Computed values

## hexagonal RbMn3VO9 (rubidium manganese vanadium oxide) (P-6c2)
PBE+U results
highest spin magnetic moment among all atomic sites: 3.160 μ_B

## monoclinic FeCl2 (iron chloride) (C2/m), uniaxial strain ε = +1.5% along [010]
r2SCAN results
remark: not the ground state
highest spin magnetic moment among all atomic sites: 3.487 μ_B
observed: unstrained FeCl2 (hexagonal, R-3m): ordered moment = 4.4 μB (for Fe, neutron diffraction)

## Na3V6O13 (C2/m)
PBE+U results
highest spin magnetic moment among all atomic sites: 1.480 μ_B

## SrMn2B2O7 (R32)
r2SCAN results
highest spin magnetic moment among all atomic sites: 3.820 μ_B

## rhombohedral LiCo3Al2O8 (lithium cobalt aluminum oxide) (R3m)
r2SCAN results
highest spin magnetic moment among all atomic sites: 0.000 μ_B

## MnP-type FeAs, biaxially strained by -1.2% in the (010) plane
PBE results
highest spin magnetic moment among all atomic sites: 1.085 μ_B
strain energy per atom: 3.581 meV atom⁻¹
avg. in-plane stress (+ = tension): -3.250 GPa
observed: unstrained FeAs (MnP type, Pnma): ordered moment = 0.5 μB (for Fe, double-helical spin order)

## monoclinic MnSr3Si2O8 (C2/c)
PBE+U results
highest spin magnetic moment among all atomic sites: 4.620 μ_B

## monoclinic Cd2Mn3O8 (cadmium manganese oxide) (C2/m), under biaxial strain of +3% in the (010) plane, other dimensions fixed
LDA results
highest spin magnetic moment among all atomic sites: 2.743 μ_B
avg. in-plane stress (+ = tension): 10.38 GPa

## monoclinic LiCa2V3O9 (lithium calcium vanadium oxide) (C2)
r2SCAN results
highest spin magnetic moment among all atomic sites: 0.950 μ_B

## triclinic Na3LiCrO4 (sodium lithium chromium oxide) (P-1)
PBE+U results
highest spin magnetic moment among all atomic sites: 1.960 μ_B

## VO2(B), biaxially strained by +2% in the (100) plane
HSE06 results
remark: doubtful: the cells may be in different spin or electronic states, so their differences needn't come from the stated change
highest spin magnetic moment among all atomic sites: 0.832 μ_B

## layered MnLi2O3, biaxially strained by +3% in the (001) plane
PBEsol results
highest spin magnetic moment among all atomic sites: 2.590 μ_B
observed: unstrained MnLi2O3 (C2/m): ordered moment = 2.345 μB (for Mn, 6 K, neutron powder diffraction)

## monoclinic Rb2V8O17 (rubidium vanadium oxide) (C2/m)
r2SCAN results
highest spin magnetic moment among all atomic sites: 1.260 μ_B

## tetragonal perovskite MnCaO3
PBEsol+U results
highest spin magnetic moment among all atomic sites: 2.705 μ_B
observed: MnCaO3 (orthorhombic perovskite, Pnma): ordered moment = 2.75 μB (for Mn)

## AgMnRhF6 (P42nm)
r2SCAN results
highest spin magnetic moment among all atomic sites: 4.600 μ_B

## monoclinic Li2FeCr3O8 (lithium iron chromium oxide) (Cc)
PBE+U results
highest spin magnetic moment among all atomic sites: 4.290 μ_B

## cubic perovskite MnRbF3
LDA results
highest spin magnetic moment among all atomic sites: 4.310 μ_B

## orthorhombic Ba-Eu-Au-Zn compound Ba5EuAu20Zn2 (Pmm2)
PBE+U results
highest spin magnetic moment among all atomic sites: 6.720 μ_B

## cubic CuAlCr4S8 (copper aluminum chromium sulfide) (F-43m), biaxially strained by -0.75% in the (001) plane
PBEsol results
highest spin magnetic moment among all atomic sites: 3.031 μ_B
observed: unstrained CuAlCr4S8 (F-43m): ordered moment = 2.2 μB (for Cr, 2 K, powder neutron diffraction)

## monoclinic MnMgSeTe (Pm), uniaxial strain ε = -1% along [001]
PBE results
highest spin magnetic moment among all atomic sites: 4.611 μ_B

## monoclinic K-Eu-Sn-Bi compound K4Eu2SnBi4 (Cm)
PBE+U results
highest spin magnetic moment among all atomic sites: 6.770 μ_B

## CrNbO4 (Cmcm), on the lattice of CrVO4
r2SCAN results
highest spin magnetic moment among all atomic sites: 2.829 μ_B

## BaSb2Fe2O7 (R32)
r2SCAN results
highest spin magnetic moment among all atomic sites: 3.940 μ_B

## H2FeO2, sheet, +0.5% biaxial strain in its plane
r2SCAN results
highest spin magnetic moment among all atomic sites: 3.677 μ_B